Simulation summary

PET-MAD-S 1.6 (machine-learned potential) predicts that ordered Sn0.1Ge0.2Si0.7 [#160] (biaxially strained by +1.5% in the (0001) plane) has an atomic volume of 22.5 Å3/atom. Experimentally, unstrained BaZrS3 (perovskite, Pnma) has a band gap of 1.73 eV (direct, UV-Vis and photoluminescence). LDA gives perovskite barium zirconium sulfide (biaxially strained by +2% in the (100) plane) a theoretical smallest direct gap of 0.640 eV. In the lab, ScAlO3 (Pnma) shows a volume of 9.30 Å³/atom (283 K, diffraction). MACE-MPA-0 (machine-learned potential) gives ScAlO3 (scandium aluminate) [#8] an atomic volume of 11.4 Å3/atom. vdW-DF-cx predicts that CrFeO3 (chromium iron oxide) [#161] has a formation energy per atom of -1.82 eV per atom. Measurements on K2SnTe3 (Cmce) find a = 23.151, b = 8.628, c = 8.654 Å (170 K, diffraction, on the paper's own axes). PBE gives K2SnTe3 (potassium tin telluride) [#64] (biaxially strained by -2.25% in the (010) plane) a length of lattice vector a of 22.86 Å, a b lattice parameter of 8.905 Å, a c-axis lattice parameter of 8.629 Å, a mass per unit volume of 4.384 g cm⁻³, an average nearest-neighbour interatomic distance of 3.039 Å and a minimum distance from Sn to its nearest neighbors of 2.769 Å. r²SCAN+rVV10 gives GeGa2Te4 [#166] ([0001] axis strained by +3%, remaining dimensions unchanged) a theoretical energy band gap of 0.00 eV. PBE gives clinopyroxene magnesium metagermanate [#15] (+3% [001] uniaxial strain) a directionally averaged hole effective mass (harmonic mean) of 2.165 mₑ, an E_strain of 5.851 meV atom⁻¹ and a uniaxial stress σ (positive in tension) of 5.785 GPa. PBE gives ordered Mg0.5Zn0.5O [#156] (biaxially strained by +3% in the (0001) plane) an E_strain of 11.46 meV atom⁻¹ and a mean biaxial stress (tension positive) of 4.957 GPa. GFN1-xTB (tight binding) predicts that ordered Ge0.0625Si0.9375 [#38] (biaxially strained by -2.4% in the (010) plane) (remark: doubtful: the gap is so narrow that the bands may be crossed or inverted) has a theoretical smallest direct gap of 0.134 eV. PBE+D3(BJ) predicts that NbSSe [#187] (biaxially strained by +0.75% in the (0001) plane) has a lattice strain Δd/d0 of the (0001) planes of -0.323 %. LDA gives hexagonal diamond silicon an energy relative to the Cmcm phase of -89.59 meV atom⁻¹. AM05 predicts that PbGe2SiO8 [#156] has an atomic volume of 23.0 Å3/atom. Experiment gives KAlSiO4 (kalsilite, P63) a formation enthalpy of -2131.4 kJ/mol (298.15 K). r2SCAN gives trigonal kalsilite (KAlSiO4) a formation energy per atom of -3.07 eV per atom. PBE predicts that ordered Si0.5Ge0.5 [#194] has a density of states within about 0.2 eV of the Fermi energy of 0.371 states/eV per atom, an average vF of 11.17 10⁵ m/s and an energy relative to the R-3m phase of 335.8 meV atom⁻¹. EAM (force field) gives PtPdAu2 [P2/m] a minimum optical phonon frequency ω_min at the Γ point (imaginary modes negative) of 52.60 cm^-1. r²SCAN+D3(BJ) predicts that ScB3N4 [#12] has a mass per unit volume of 2.777 g cm⁻³, an average nearest-neighbour interatomic distance of 1.539 Å, a length of lattice vector a of 28.61 Å, a b lattice parameter of 2.595 Å, a c-axis lattice parameter of 4.298 Å and a conventional unit cell angle β of 90.52 °.